First-principles data

Formula, Space group, Case, experimental value, Functional, Calculated bandgap [eV]
Bi2 In1 O4 Sc3, Amm2, -, -, HSE06, 0.00
Co1 Li2 O2 S2 Sr2, I4/mmm, -, -, PBEsol+DMFT, 1.95
PdCaF6, R-3, -, -, HSE06, 4.35
As1 In4 N3, P3m1, uniaxial strain ε = -2.4% along [0001], -, HISS, 0.00
Br1 Cl1 Sr1, R-3m, +1% (11-20) biaxial strain, -, HSE06, 5.83
ordered MgGe2TeS0.5Se1.5, Cm, -, -, AK13, 0.70
4H-SiC, -, +1% (10-10) biaxial strain, "unstrained SiC (4H polytype, P63mc): band gap = 3.26 eV", HSE03, 2.79
Ba2 La2 O5, C2/m, -, -, PBEsol, 2.84